Computed values

[HSE06@PBE] monoclinic AlIn5P6 (Pm): computed VBM–CBM gap = 1.44 eV
[PBE] c-boron arsenide, (110) slab, d_slab = 10.2 Å: computed VBM–CBM gap = 0.42 eV; vs measured: BAs (cubic, F-43m): band gap = 2.1 eV (single crystal, (110) face, approximate, interior of cleaved surface, p-type, possible tip-induced band bending, scanning tunnelling spectroscopy)
[HSE06] HfSSe (P3m1), sheet, 2 layers: computed VBM–CBM gap = 1.35 eV
[SCAN] tetragonal HfSi2N4 (I-42d): computed VBM–CBM gap = 3.28 eV
[PBEsol0] orthorhombic Al3YN4 (Cmmm): computed VBM–CBM gap = 3.56 eV
[PBEsol+D3(BJ)] LaOBiS2, sheet: computed VBM–CBM gap = 0.82 eV
[HSEsol] monoclinic SnPb2S2Se (C2) (remark: doubtful: the step to a band edge, which was taken from another method's bands, may not hold here): computed VBM–CBM gap = 0.00 eV
[LDA] epsilon-tantalum mononitride (P-62m), (10-10) slab, d_slab = 12.0 Å: computed VBM–CBM gap = 0.00 eV; vs measured: bulk TaN (ε, hexagonal, P-62m): band gap = 0 eV (a metal, no gap)
[PBE] W3SeS5, sheet: computed VBM–CBM gap = 1.89 eV
[PW91] TiC, (001) film, about 9 Å thick, with Mo for the outermost Ti: computed VBM–CBM gap = 0.00 eV
[r2SCAN+D4] alpha-cadmium(II) sulfate (Pmn21): computed VBM–CBM gap = 3.72 eV
[PBEsol+U] tetragonal ZrHfGe2O8 (I-4): computed VBM–CBM gap = 3.80 eV
[HSE06] monoclinic Si2GeN4 (P21/m): computed VBM–CBM gap = 4.93 eV
[WC] MnFeNi (I4mm), (100) surface, 3.6 Å film: computed VBM–CBM gap = 0.00 eV
[HSEsol] phenacite-type germanium(IV) nitride: computed VBM–CBM gap = 3.65 eV
[PBE+D3(BJ)] CdZnSiO4 (Imma): computed VBM–CBM gap = 1.66 eV
[HSE06] GaAlNP (P3m1), (11-20) surface, 6.9 Å film: computed VBM–CBM gap = 2.39 eV
[HSE06@PBE] rhombohedral cadmium(II) chloride (R-3m): computed VBM–CBM gap = 4.77 eV; vs measured: band gap = 6.4 eV (single crystal, near-normal-incidence reflectance)
[PBE] tetragonal Al4CuRu (P4/mmm), (101) slab, d_slab = 10.0 Å: computed VBM–CBM gap = 0.00 eV
[HSE06@PBE] SnSiO4 (P-421m), (100) surface, 8.9 Å film: computed VBM–CBM gap = 3.67 eV
[HSE06] trigonal SnSi5C6 (P31m), (10-10) slab, d_slab = 14.3 Å: computed VBM–CBM gap = 2.60 eV
[r2SCAN] Hf2TiVO8 (C222): computed VBM–CBM gap = 0.00 eV
[PBEsol] elemental mercury, (101) film, thickness ≈ 12 Å, Cd substituted for the outermost Hg: computed VBM–CBM gap = 0.00 eV
[PBE0] thortveitite-type cadmium pyrovanadate, (110) slab, d_slab = 5.5 Å: computed VBM–CBM gap = 4.87 eV
[HSE06] monoclinic SnGeSb4Se8 (C2/m), sheet, 1 layer thick: computed VBM–CBM gap = 0.81 eV
[GLLB-SC] Li3Al2GaO6 (C2/m), (010) surface, 8.5 Å film: computed VBM–CBM gap = 6.99 eV
[LDA] rhombohedral Sb2SeTe2 (R3m), sheet, layer count 2: computed VBM–CBM gap = 0.32 eV; vs measured: bulk Sb2SeTe2 (alloy, R-3m): band gap = 0.38 eV (4.2 K, infrared transmission)
[HSE06@PBE] 1T-HfS2 (P-3m1): computed VBM–CBM gap = 1.75 eV; vs measured: band gap = 1.96 eV (n-type)
[HSE06] lanthanum dititanate pyrochlore: computed VBM–CBM gap = 4.45 eV; vs measured: La2Ti2O7 (monoclinic perovskite, P21): band gap = 3.8 eV
[WC] WC-type vanadium mononitride, (11-20) slab, d_slab = 8.1 Å: computed VBM–CBM gap = 0.00 eV; vs measured: bulk VN (NaCl type, Fm-3m): band gap = 0 eV (a metal, no gap)
[LDA] hexagonal hafnium mononitride (P63/mmc), (10-10) slab, d_slab = 5.5 Å: computed VBM–CBM gap = 0.00 eV; vs measured: bulk HfN (Fm-3m): band gap = 0 eV (a metal, no gap)
[HSE06@PBE] θ-Al2O3 (C2/m), (100) surface, 17.0 Å film: computed VBM–CBM gap = 6.29 eV; vs measured: bulk Al2O3 (θ, C2/m): band gap = 7.4 eV